Compound & Space group & Case & Method & Result & observed \\
\hline
Zr3Ta3Ir2 & Pmm2 & - & PBEsol & mean density of states in a window of roughly ±0.2 eV centred on E$_F$ 0.747 states/eV per atom & - \\
Mn2B & I4/mcm & -1.5% uniaxial strain along [100] & r2SCAN & atomic volume 9 Å³ per atom & unstrained Mn2B (I4/mcm): volume 9.29 Å³/atom (diffraction) \\